Within r2SCAN, BaAg2 (P6/mmm) is found to have a crystal density of 6.57 g/cm^3, an energy of cohesion of 2.88 eV atom⁻¹ and a DOS at EF of 0.34 per eV per atom. CuPdS4 (P2/m) was studied in the RPA on formation and cohesion (on PBEsol's orbitals), where its ΔEf^RPA equals -0.19 eV atom⁻¹ and its E_coh (RPA) equals 3.10 eV atom⁻¹. Within r2SCAN, Ca2PF (Pmmn) is found to have a me* of 0.39 mₑ. Cs2RbCrO4 (P2_1) (species: H2O) was studied in r2SCAN+U, where its energy liberated on incorporation of H2O equals 1.28 eV per molecule and its H2O mass uptake (step 1) equals 1.8 %. copper cobaltite (CuCo2O4) (P2/m) was studied in r2SCAN, where its formation energy per atom equals -1.1 eV atom⁻¹. Zr2CuGa8 (P4/mmm) was studied in r2SCAN, where its compression modulus equals 101 GPa. Within r2SCAN, fluorite-type scandium(II) hydride is found to have a cell volume per atom of 9 Å³ per atom. As measured, it has a volume of 9.12 Å³/atom (diffraction). Ca2FeO3 (C2/m) was studied in r2SCAN+U, where its crystal density equals 4.09 g/cm^3. PrNiGe (P63/mmc) was studied in PBE, where its compression modulus equals 90 GPa. Within PBEsol, RbOH·2H2O (P4mm) is found to have a cell volume per atom of 10 Å³ per atom. Within r2SCAN+rVV10, KNbV2O8 (Pmn2_1) (spin-restricted) is found to have a cell volume per atom of 14 Å³ per atom. Within r2SCAN, Rb3KBr4 (Pm-3m) is found to have a net magnetic moment μ of 0.0 Bohr magnetons per atom.